DFT results

crystal  space group  system  theory  calculated E_gap [eV]  lab value
CsGeB3O7  Pna2_1  using the r²SCAN-relaxed structure  DD-RSH-CAM with spin-orbit coupling  9.7  band gap = 5.76 eV
Cs2Ba3(P2O7)2  P2_12_12_1  -  revPBE  4.8  -
Cs2Hg6S7  P42nm  on the r2SCAN+rVV10 structure  G0W0 from r2SCAN  1.7  band gap = 1.65 eV
jamesonite Pb4FeSb6S14  -  -  HSEsol  1.7  -
manganese tungstate  P2/c  based on the r²SCAN + U crystal structure  LAK  2.2  -
Na2Zn3(SeO3)4  C2/c  -  r2SCAN0  6.3  -
Zn2Te3O8  C2/c  -  r2SCAN, corrected for spin-orbit coupling  3.9  band gap = 3.75 eV (single crystal, optical absorption)
BaCrO4  Pnma  on the r2SCAN structure  HSE06 with spin-orbit coupling  4.4  band gap = 2.63 eV (powder, UV-visible diffuse reflectance)
zinc-blende GaAs  F-43m  on the r2SCAN structure  r2SCANh  1.4  band gap = 1.43 eV (sphalerite, at Γ)
Ba3InS4Cl  I4/mcm  on the r2SCAN+rVV10 structure  HSE06 with spin-orbit coupling  3.8  -
RuIn3  P4_2/mnm  using the r²SCAN-relaxed structure  r2SCAN0  1.3  -
sodium nitrite  Imm2  -  r2SCANh  3.9  optical gap = 3.22 eV (77 K, optical absorption onset)